NaN3 (space group R-3m), at 6 GPa
functional: DFT-PBEsol
theoretical band gap: 3.66 eV

AuGaLa (space group P6_3/mmc)
functional: r2SCAN+D3(BJ)-ATM
remark: without LO-TO splitting
highest zone-center phonon: 177 cm⁻¹

NbP (space group I41md)
functional: DFT-PBEsol
lattice constant a: 3.319 Å
lattice constant c: 11.29 Å
density: 6.620 g/cm³
mean distance to the nearest neighbour: 2.518 Å
shortest distance from P to its first shell of neighbours: 2.518 Å
longest distance from P to its first shell of neighbours: 2.523 Å
lab value: a = 3.334, c = 11.373 Å (single crystal, single-crystal X-ray diffraction), density = 6.54 g/cm³ (tetragonal, theoretical density)

tantalum diarsenide (TaAs2) (space group I4/mmm)
functional: DFT (LDA)
remark: doubtful: it includes the strain energy of another functional's geometry
formation energy: -0.33 eV per atom

AsBa2Bi3Mg4 (space group Cm)
functional: PET-OMAD-S (machine-learned potential)
transverse speed of sound in a polycrystal: 1.958 km/s
elastic Debye temperature: 204.6 K

AlB2N3 (space group I-4m2), +1% biaxial strain in the (100) plane
functional: HSE06@PBE
theoretical band gap: 4.43 eV

cubic dimagnesium germanide
functional: DFT-PBEsol
Poisson's ratio (Hill average): 0.179
longitudinal speed of sound in a polycrystal: 5.969 km/s
transverse speed of sound in a polycrystal: 3.734 km/s
elastic Debye temperature: 440.8 K
lab value: Debye temperature = 492 K (from elastic constants measured by sound velocities at 80-300 K)

zinc monoxide (ZnO), biaxial ε∥ = -1.5%, (0001) plane
functional: DFT-PBEsol
longitudinal speed of sound in a polycrystal: 5.962 km/s
transverse speed of sound in a polycrystal: 2.559 km/s
elastic Debye temperature: 380.2 K
lab value: unstrained ZnO (wurtzite, P63mc): transverse speed of sound = 2945 m/s, Debye temperature = 416 K (extrapolated to 0 K); unstrained ZnO (zincite, P63mc): longitudinal speed of sound = 6.4 km/s